Task: estimate the PET-MAD-S 1.6+D3(BJ) (machine-learned potential) result for orthorhombic AuGaF4 [Cmmm].
Answer: E_f -2.0 eV per atom

Task: estimate the DFT-PBEsol result for trigonal AuCuSn2 [P3m1] (ε_[0001] = -2%, uniaxial).
Answer: density of states within about 0.4 eV of the Fermi energy 0.331 states/eV per atom

Task: estimate the DFT-PBE result for tetragonal Ba2SbI [P4/mmm] (under biaxial strain of +2.4% in the (001) plane).
Answer: minimum optical phonon frequency ω_min at the Γ point (imaginary modes negative) 34.04 1/cm

Q: What does DFT-PBE give for orthorhombic AuCdSi [Fmmm]?
A: The density of states within about 0.2 eV of the Fermi energy is 0.377 states/eV per atom.

Q: What does rSCAN give for monoclinic ordered Ge0.75Si0.25O2 [P2/m] (under biaxial strain of +2.4% in the (010) plane)?
A: The calculated minimum direct energy gap is 2.547 eV.

Q: What does hybrid DFT (HSE06) give for rhombohedral AlBiFe2O6 [R3]?
A: The calculated E_gap is 2.6 eV.

Q: What does DFT-PBEsol give for orthorhombic niobium pentoxide (Nb2O5) [Pmmn] (ε_[001] = +1%, uniaxial) (remark: without LO-TO splitting)?
A: The top zone-centre optical mode is 963 1/cm.
Measurements on unstrained Nb2O5 (H, P2/m) find a highest zone-centre phonon of 995 cm⁻¹ (298 K).

Q: What does revPBE give for monoclinic ordered Sn0.5Ge0.5Se [Cm]?
A: The average volume per atom is 28 Å³ per atom.

Task: estimate the DFT (r2SCAN) result for monoclinic PtNi3Si4 [Pm] (under biaxial strain of -0.75% in the (001) plane).
Answer: maximum first-shell Pt–neighbour separation r_max 2.788 Å and out-of-plane strain normal to (001) 0.695 %

Q: What does PET-OMAD-S (machine-learned potential) give for LiCuIn2Se4 [I-4] (remark: without LO-TO splitting)?
A: The top zone-centre optical mode is 363 1/cm.

Q: What does DFT-PBEsol give for cubic dipotassium sodium hexafluoroaluminate (K2NaAlF6) [Fm-3m] (under biaxial strain of -2% in the (111) plane)?
A: The energy relative to the unstrained structure is 3.226 meV/atom and the mean in-plane stress σ_∥ (positive = tensile) is -1.984 GPa.

Task: estimate the PET-OMat-S (machine-learned potential) result for 24R-SiC [R3m].
Answer: average volume per atom 10 Å³ per atom
As measured, it has a volume of 10.37 Å³/atom (24-layer polytype, diffraction).